| Crystal | Space group | Case | Method | Remark | Result | measured |
|---|---|---|---|---|---|---|
| K2RuONBr5 | Pnma | - | G₀W₀@r²SCAN (with r²SCAN's spin-orbit coupling added) | - | calculated least direct gap by G0W0 with spin-orbit coupling 3.64 eV; calculated excess of the least direct gap over the band gap by G0W0 with spin-orbit coupling 0.00 eV | - |
| monoclinic Ca5Ge2N6 | C2/c, #15 | - | r²SCAN+rVV10 | - | volume 14.9 Å³/atom | - |
| monoclinic Mg8Hg7GeO16 | C2/m, #12 | - | B3LYP | - | calculated band gap 1.38 eV | - |
| orthorhombic Cu2MgSiS4 | Pmn21, #31 | - | HSE06 | - | formation energy -0.86 eV/atom | - |
| monoclinic In7CrAs8S32 | C2, #5 | - | r²SCAN+rVV10 | - | bulk modulus 23 GPa | - |
| TaSb3O7 | C2221 | - | HSE06 | - | complexity factor of the electrons in HSE06 1.3; electron mass in HSE06, in the lightest direction 0.50 mₑ; electron mass in HSE06, in the heaviest direction 2.30 mₑ; least vertical distance from the electrons' band to the next, near its edge, in HSE06 0.40 eV; assured complexity factor of the electrons in HSE06 1.3; assured density-of-states mass of the electrons in HSE06 0.88 mₑ | - |
| alpha-ZnP2 | P43212, #96 | - | evGW0 | - | calculated band gap 2.35 eV | band gap = 2.21 eV (optical spectra) |
| rhombohedral La7LuAg8O16 | R-3m, #166 | - | B3LYP | - | density 6.00 g/cm³; energy above competing phases 13 meV/atom | - |
| tetragonal Ba2TaO4 | I4/mmm, #139 | without spin polarization | r²SCAN | - | formation energy -3.06 eV/atom | - |
| orthorhombic YNiZn (210) | Pnma, #62 | - | r²SCAN | on (210), next to Ni and Y | energy of CH4's fragments side by side in r2SCAN -0.66 eV | - |
| La2RhSi3 | P6/mmm | - | r²SCAN | - | elongation of the equilibrium shape 1; flatness of the equilibrium shape 1.059; share of the equilibrium shape on its main form of face 87 %; mean surface energy of the equilibrium shape 1.20 J/m²; formation energy of a 5 nm particle -0.776 eV per atom; sphericity of the equilibrium shape 0.92 | - |
| 1T-PtS2 | P-3m1 | - | optB88-vdW | - | formation energy -0.41 eV/atom | formation enthalpy = -26 kcal/mol (298 K) |
| orthorhombic Ge3SiTe4 (210) | Pmn21, #31 | - | the study of adsorption in HSE06+D4 (starting from r²SCAN+rVV10's structures) | at this coverage | adsorption energy of H by HSE06+D4 0.23 eV | - |
| quaternary Heusler MnCoRhSn | - | - | r²SCAN | - | formation energy -0.37 eV/atom | - |
| orthorhombic V3BO6 (211) | Pnma, #62 | - | r²SCAN+U | - | surface energy 1.46 J/m2 | - |
| rhombohedral CaNbN2 | R-3m, #166 | neutral vacant N site | r²SCAN | - | change of the net moment by a vacancy 0.00 μB | - |
| monoclinic Ag2CdSiSe2S2 | C2, #5 | - | r²SCAN | - | formation energy -0.50 eV/atom | - |
| PbZn7(O2)8 | R-3 | - | r²SCANh | - | formation energy -0.80 eV/atom | - |
| orthorhombic Sc2ZnN | Cmcm, #63 | - | r²SCAN | - | bulk modulus 115 GPa | - |
| orthorhombic SrCu4Ag (010) | Cmmm, #65 | - | r²SCAN | - | surface energy 0.94 J/m2 | - |
| orthorhombic ScCoB4 | Pbam, #55 | - | r²SCAN | - | elongation of the equilibrium shape 1.02; flatness of the equilibrium shape 1.14; share of the equilibrium shape on its main form of face 43 %; mean surface energy of the equilibrium shape 2.384 J/m²; formation energy of a 5 nm particle -0.481 eV per atom; sphericity of the equilibrium shape 0.90 | - |
| TcIr8 | I4/mmm | - | r²SCAN+rVV10 | - | volume 14.1 Å³/atom | - |
| trigonal ZrTeS | P-3m1, #164 | - | r²SCAN+rVV10 | - | magnetic moment 0.00 μB/atom | - |
| trigonal Co2Ga3 | P-3m1, #164 | - | r²SCAN | - | formation energy -0.16 eV/atom | - |
| monoclinic MgHg2Te3 | Cc, #9 | interstitial Li | the study of a defect (r²SCAN+rVV10, against HSE06's band edges) | - | defect's formation energy in mid-gap, under the growth that favours it 0.17 eV; interstitial's formation energy in mid-gap, from its element -1.44 eV | - |
| defect chalcopyrite HgGa2Te4 | I-4, #82 | - | r²SCAN+rVV10 | - | density 6.34 g/cm³; energy above competing phases -20 meV/atom; cohesive energy 2.75 eV/atom | density = 6.42 g/cm³ (direct experimental density, not x-ray) |
| monoclinic AuScW2O8 | P2/c, #13 | - | r²SCAN | - | shear modulus 29 GPa; Young's modulus 82 GPa | - |
| tetragonal Pd8Sn2As (001) | P4/mmm, #123 | - | r²SCAN | - | surface energy 1.36 J/m2 | - |
| orthorhombic TbNiGa4 (112) | Cmcm, #63 | without spin polarization | r²SCAN | - | work function 4.22 eV | - |
| orthorhombic SrIBr (210) | Pnma, #62 | - | r²SCAN+rVV10 | perhaps lowered by a distortion | surface energy 0.31 J/m2 | - |
| monoclinic CaYO2(O2) | Cm, #8 | (010) surface plane | r²SCAN+rVV10 | - | semilocal electron affinity 4.74 eV; semilocal ionisation energy 5.22 eV | - |
| monoclinic CoP2 | P21/c, #14 | - | r²SCAN | - | volume 12.9 Å³/atom | - |